high-temperature cubic KClO4: calculated and measured properties

Density
- calculated, r2SCAN+rVV10: 2.3 g/cm³
- calculated, r2SCAN meta-GGA: 2.22 g/cm³
- lab: 2.177 g/cm³ (cubic, 613 K, X-ray density, X-ray powder diffraction)

Volume
- calculated, r2SCAN+rVV10: 16.65 Å³/atom
- calculated, r2SCAN meta-GGA: 17.29 Å³/atom
- lab: 17.37 Å³/atom (diffraction)